Computed values

Task: estimate the DFT-r2SCAN result for a single In ↔ Pt site swap in Pt5InSi (platinum indium silicide) (space group P4/mmm, no. 123) (charge: 0).
Answer: swap energy ΔE_swap for two nearby atoms 1.81 eV

Q: What does DFT-r2SCAN give for a (0 0 1) slab of Ni4Au2Si7 (nickel gold silicide) (space group C2/m, no. 12) (terminated by a half layer of Si over Au)?
A: The vertical relaxation of surface silicon (negative towards the centre of the slab) is -0.16 Å.

Task: estimate the DFT-r2SCAN result for antiperovskite Sc3SnC(1 1 0) (terminated by a half layer of Sc over ScSnC).
Answer: surface formation energy 1.8 J/m²

Q: What does DFT-r2SCAN give for antifluorite diberyllium carbide(1 1 1) (terminated by Be over C)?
A: The vertical relaxation of surface beryllium (negative towards the centre of the slab) is -0.12 Å.

Task: estimate the DFT-HSE06 result for a Re atom occupying a Mo lattice site in 2H-moly disulfide (space group P6_3/mmc, no. 194) (remark: the donor level of Re_Mo is probably too deep).
Answer: E(1+/0) - E_VBM 1.01 eV and E_CBM - E(1+/0) 0.43 eV

Q: What does DFT-r2SCAN give for a (0 1 0) slab of Zn3BeO4 (zinc beryllium oxide) (space group Pmn2_1, no. 31) (terminated by O over Zn)?
A: The height of occupied surface states above the valence-band maximum (VBM) is 0.56 eV and the tensile surface stress τ averaged over in-plane directions is -1.4 N/m.

Q: What does r²SCAN with HSE06 band edges give for a Zn-site vacancy in ordered Cd0.25Zn0.75O (space group Pmn2_1, no. 31) (Wyckoff site 4b, x = 0.25, y = 0.34, z = 0.5, growth conditions minimizing the defect formation energy)?
A: The formation energy with the Fermi level at midgap is 4.16 eV.

Q: What does r²SCAN with HSE06 band edges give for antisite In on the Y sublattice in YIn3S6 (yttrium indium sulfide) (space group P2_1/m, no. 11)?
A: The E(2+/0) - E_VBM is 0.71 eV, the E_CBM - E(2+/0) is 1.26 eV, the E(0/1−) - E_VBM is 1.47 eV, the E_CBM - E(0/1−) is 0.51 eV, the E(1−/2−) - E_VBM is 1.65 eV and the E_CBM - E(1−/2−) is 0.33 eV.

Q: What does DFT-HSE06 give for O on As's site next to a vacancy of As in zinc-blende GaAs (space group F-43m) (remark: the host may rearrange around O_As–v_As(+2); O_As–v_As can rearrange into a lower defect; v_As can rearrange into a lower defect)?
A: The pair binding energy (O(As) (q = +1) + V(As) (q = +1) → (O(As)-V(As)) (q = +2), positive if bound) is 0.40 eV.

Q: What does DFT-r2SCAN give for a (0 0 1) slab of Ca2FeN2 (calcium iron nitride) (space group C2/m, no. 12) (terminated by Ca over N)?
A: The surface formation energy is 1.4 J/m².

Q: What does DFT-HSE06 give for the (001) surface of Y3WO7 (space group C2221) (ending in 2 O over YW, from the bulk band edges)?
A: The valence band maximum below the vacuum level is 4.4 eV.

Q: What does r²SCAN with HSE06 band edges give for a La atom occupying a Sr lattice site in SrSnV2O8 (strontium tin vanadium oxide) (space group C2/c, no. 15) (remark: further charges may be stable)?
A: The free-to-bound emission linewidth at 300 K (hole capture in charge state 0) is 0.70 eV.

Task: estimate the DFT-r2SCAN result for the (131) surface of Sc3SiSe2 (space group C2/c) (ending in Sc3SiSe2 over Sc3SiSe2).
Answer: tensile surface stress τ averaged over in-plane directions 1.6 N/m

Task: estimate the r²SCAN+rVV10 result for Ge4Se3S (space group P-1).
Answer: theoretical band gap 1.1 eV
Experiment gives GeS0.25Se0.75 (alloy, Pnma) a band gap of 1.27 eV (nanostructure, diffuse reflectance).

Task: estimate the DFT-r2SCAN result for Zr6ON2(0 1 0) (space group Pnnm, no. 58) (terminated by 3 Zr over ON2).
Answer: tensile surface stress τ averaged over in-plane directions 1.7 N/m

Task: estimate the DFT-HSE06 result for double perovskite strontium yttrium ruthenate(1 0 -1) (terminated by O over O and O, from the bulk band edges).
Answer: electron affinity (EA) 3.9 eV

Q: What does DFT-HSE06 give for a (3 1 -1) slab of Sr2Cu2HfS5 (strontium copper hafnium sulfide) (space group C2/m, no. 12) (terminated by Cu over SrS, from the bulk band edges)?
A: The electron affinity (EA) is 3.4 eV.

Task: estimate the DFT-r2SCAN result for orthorhombic zirconium(IV) molybdate(0 1 0) (terminated by a half layer of O over O, Mo, 2 O, Zr, a half layer of O and O).
Answer: vertical relaxation of surface oxygen (negative towards the centre of the slab) -0.41 Å

Q: What does r²SCAN+rVV10 give for FeC6H2O4N2·2H2O(0 1 0) (space group P-1, no. 2) (terminated by H over O, H and O, from the bulk band edges)?
A: The electron affinity (EA) is 4.4 eV.

Q: What does DFT-r2SCAN give for scandium orthovanadate(0 1 0) (space group Cmcm, no. 63) (terminated by a half layer of Sc over 2 O, from the bulk band edges)?
A: The electron affinity (EA) is 5.4 eV.

Q: What does DFT-HSE06 give for a (1 3 0) slab of SrLaCuSe3 (strontium lanthanum copper selenide) (space group Cmcm, no. 63) (terminated by Cu over SrSe, from the bulk band edges)?
A: The valence band maximum below the vacuum level is 4.7 eV.

Task: estimate the r²SCAN+rVV10 result for WSe2 (space group R3m).
Answer: layer exfoliation energy 22.5 meV/Å^2, layer exfoliation energy (ΔE_exf) 71 meV per atom, monolayer ionization potential 5.35 eV and electron affinity (EA) of a single layer 3.66 eV

Q: What does r²SCAN with HSE06 band edges give for a Sn atom occupying an In lattice site in ordered In0.25Al0.75P (space group P-43m, no. 215) (growth conditions giving the lowest defect formation energy) (remark: further charges may be stable)?
A: The charge-state +1 formation energy (EF at the VB maximum) is -1.24 eV.

Q: What does r²SCAN with HSE06 band edges give for a La atom occupying a Ca lattice site in CaBi2HfO6 (calcium bismuth hafnium oxide) (space group R3, no. 146) (growth conditions giving the lowest defect formation energy)?
A: The formation energy with the Fermi level at midgap is 0.53 eV.

Task: estimate the DFT-r2SCAN result for a neutral Sr-site vacancy in strontium nitride fluoride (space group Fd-3m, no. 227) (Sr-rich regime).
Answer: formation energy of the unrelaxed defect 4.95 eV and Δμ_tot 2 Bohr magnetons

Task: estimate the r²SCAN with HSE06 band edges result for a Ba-site vacancy in barium metatantalate (space group P-31m, no. 162).
Answer: E(1−/2−) - E_VBM 1.29 eV and E_CBM - E(1−/2−) 4.64 eV

Task: estimate the DD-RSH-CAM result for Te on Sb's site in TmPtSb (space group F-43m) (remark: 4f levels left out).
Answer: E(1+/0) - E_VBM 0.62 eV and E_CBM - E(1+/0) 0.00 eV

Q: What does r²SCAN with HSE06 band edges give for a S-site vacancy in chalcopyrite CuBS2 (growth conditions giving the lowest defect formation energy) (remark: further charges may be stable)?
A: The charge-state +2 formation energy (EF at the VB maximum) is 1.10 eV, the charge-state +1 formation energy (EF at the VB maximum) is 2.19 eV, the charge-state 0 formation energy (EF at the VB maximum) is 2.65 eV, the charge-state -1 formation energy (EF at the VB maximum) is 4.21 eV and the charge-state -2 formation energy (EF at the VB maximum) is 6.51 eV.

Task: estimate the DFT-r2SCAN result for a small hole polaron in dolomite-type MgSn(BO3)2.
Answer: polaron self-trapping energy 0.70 eV, trap level above the valence band edge 1.93 eV, structural distortion energy ΔE_dist 1.23 eV and hopping energy barrier E_hop 0.07 eV

Q: What does DFT-HSE06 give for H in an interstitial position in RbHfF5 (rubidium hafnium fluoride) (space group Cmce, no. 64)?
A: The E(1+/1−) - E_VBM is 6.38 eV and the E_CBM - E(1+/1−) is 2.73 eV.

Q: What does HSE06 on a learned potential's paths give for Lu migration by the vacancy mechanism in Lu2O3 (space group Ia-3) (charge: 3, path: the easiest)?
A: The activation barrier for hopping is 2.50 eV.

Task: estimate the DFT-r2SCAN result for the (01-11) surface of Co2AlSi2 (space group P-3m1) (ending in Si over Co).
Answer: surface formation energy 1.8 J/m²